Simulation summary

DFT-r2SCAN gives C38-type MnAlGe (-0.5% axial strain in the [100] direction) (remark: doubtful) an E_strained − E_unstrained of 0.160 meV per atom and an axial stress under uniaxial loading (tensile positive) of -0.605 GPa.
DFT-HSE06 predicts that CaReF6 (space group R-3) (-1.6% axial strain in the [0001] direction) has a magnetic moment of 0.4 μ_B/atom.
vdW-DF2 gives S (space group Cmcm) (at 3 GPa) an effective mass of electrons of 0.25 m_e.
PET-OMAD-S (machine-learned potential) predicts that In2Ga4AsPSb4 (space group Cm) has an E_f of -0.1 eV per atom.
PET-OMat-S (machine-learned potential) gives Ir2PtNiSi4 (space group Amm2) (remark: without LO-TO splitting) a highest-frequency Γ mode without LO–TO splitting of 416 cm-1.
vdW-DF predicts that Ga2Al2NAs3 (space group P-4m2) (biaxially strained by +1.5% in the (001) plane) has a theoretical bandgap of 0.7 eV.
r2SCAN+rVV10 gives SnHfReS6 (space group P3m1) a theoretical bandgap of 0.0 eV.
PBEsol+DMFT predicts that Cu2SiSe4 (space group I-42m) (biaxially strained by +2.4% in the (110) plane) has a largest paramagnetic-state d-shell local moment at long times of 0.026 Bohr magnetons, a largest instantaneous d-shell moment m_inst of 0.433 Bohr magnetons and a quasiparticle mass enhancement of 1.011.
DFT-HSE06 predicts that SnSi8C (space group R3m) (-2.4% [11-20] uniaxial strain, lateral dimensions fixed) has a density of states within about 0.2 eV of the Fermi energy of 0.098 states/eV per atom, an E_strained − E_unstrained of 4.942 meV per atom and an axial stress under uniaxial loading (tensile positive) of -3.687 GPa.
DFT-r2SCAN predicts that In5CN4 (space group I4/m) (biaxially strained by +1.5% in the (110) plane) has a density of states within about 0.2 eV of the Fermi energy of 0.472 states/eV per atom, an E_strained − E_unstrained of 5.169 meV per atom and a mean biaxial stress (tension positive) of 4.333 GPa.
DFT-HSE06 gives cubic Laves phase TaCr2 a polycrystalline Poisson's ratio ν (Hill average) of 0.402, a longitudinal sound speed in the polycrystalline material of 5.488 km s⁻¹, a transverse elastic wave velocity in the polycrystal of 2.225 km s⁻¹ and a θ_D from the mean sound velocity of 315.2 K.
WC predicts that MgZn3O4 (space group Pm) has a theoretical bandgap of 1.3 eV. Experimentally, MgZn3O4 (alloy, P63mc) has a band gap of 3.83 eV (film, optical absorption).
MACE-MPA-0 (machine-learned potential) gives ordered AgTe0.5S0.5 (space group Cmc2_1) an incompressibility of 30 GPa.
r2SCAN+D3(BJ) gives HfZrSe2Te2 (space group P-3m1) a mean atomic volume of 28 Å³/atom.
PBEsol+DMFT predicts that Mn2Ge4SeTe5 (space group C2/m) (remark: not the ground state) has a largest paramagnetic-state d-shell local moment at long times of 4.206 Bohr magnetons and a largest instantaneous d-shell moment m_inst of 4.266 Bohr magnetons.
DFT-r2SCAN predicts that MgVO3 (space group Cmcm) (-3% biaxial strain in the (010) plane, other dimensions held) has a reflectance R at λ = 589 nm of 15.08 %, a refractive index at a wavelength of 589 nm of 2.259, an absorption index k at 589 nm of 0.143, a refractive index at a wavelength of 193 nm of 1.973 and an absorption index k at 193 nm of 1.072.
HSE06+D3 gives ordered GaTe0.5Se0.5 (space group P-3m1) (ordering with P-3m1 symmetry, 17% of pairs unlike) a ρ_calc of 5.131 g/cm3, a mean nearest-neighbor separation of 2.506 Å, an a of 3.922 Å and a c of 33.62 Å.
r2SCAN+rVV10 gives HfTaSeTe3 (space group Pm) (biaxially strained by +1% in the (001) plane) a density of states within about 0.2 eV of the Fermi energy of 0.450 states/eV per atom, an E_strained − E_unstrained of 1.907 meV per atom and a mean biaxial stress (tension positive) of 1.041 GPa.
DFT (LDA) predicts that TaW2 (space group P6_3/mmc) has a mean atomic volume of 17 Å³/atom.
DFT-PBEsol gives SrCa4MgO6 (space group C2/m) a median photon energy of the optical transitions of 8.743 eV.
HSE06+D3 gives C12H8O2S (space group C2/c) (at a pressure of 1.5 GPa) a theoretical bandgap of 3.7 eV.
DFT-r2SCAN gives Ti4RuRh (space group P4/mmm) (on the lattice of Zr4RuRh) a mean nearest-neighbor separation of 2.840 Å and a mean bond length between the Ti site and its 14 nearest neighbours of 3.132 Å.
DFT (LDA) predicts that CaPbSn2O6 (space group Fm-3m) has a theoretical lowest direct band-gap energy E_dir of 1.437 eV.
PET-OMat-S (machine-learned potential) gives MgCdTeSe (space group P4/mmm) a mean atomic volume of 25 Å³/atom.
DFT-r2SCAN predicts that Pb3SrTa2O9 (space group P-3m1) has a theoretical lowest direct band-gap energy E_dir of 3.070 eV.
DFT-r2SCAN gives In8Sn3 (space group C2/m) (remark: doubtful: the k-mesh, or the interpolation on it, may be too coarse) an E_f of 0.1 eV per atom.
DFT (LDA) gives Li3MgPt4Zn4 (space group Cm) (remark: doubtful: it includes the strain energy of another functional's geometry) an E_f of -0.6 eV per atom.
AM05 gives MnCu4In (space group F-43m) (spins parallel) a density of states within about 0.4 eV of the Fermi energy of 0.372 states/eV per atom, a spin polarization ratio near the Fermi energy of 7.58 % and a largest on-site spin moment of 3.824 Bohr magnetons. Experiment gives MnCu4In (P63mc) an ordered moment of 4.5 μB (for Mn, at 22 K, by neutron diffraction).
RPA@r2SCAN gives MgTaRuPt (space group F-43m) an E_f of -0.5 eV per atom.
DFT-r2SCAN gives tetragonal copper nitroprusside (FeCuC5N6O) (biaxially strained by -0.8% in the (110) plane) a largest on-site spin moment of 0.702 Bohr magnetons, an E_strained − E_unstrained of 1.101 meV per atom and a mean biaxial stress (tension positive) of -0.824 GPa.
rVV10 predicts that C16F8I2 (space group P2_1/c) (at a pressure of 6 GPa) has a m_h* (harmonic average over directions) of 1.653 m_e.
DFT-PBEsol predicts that V3AlN2 (space group P63/mmc) (remark: without LO-TO splitting) has a highest-frequency Γ mode without LO–TO splitting of 627 cm-1.